DFT results

Task: estimate the GGA-PBEsol result for TiZrBa2O6 [#123].
Answer: theoretical band gap 2.21 eV
In the lab, TiZrBa2O6 (alloy, Pm-3m) shows a band gap of 3.3 eV (diffuse reflectance).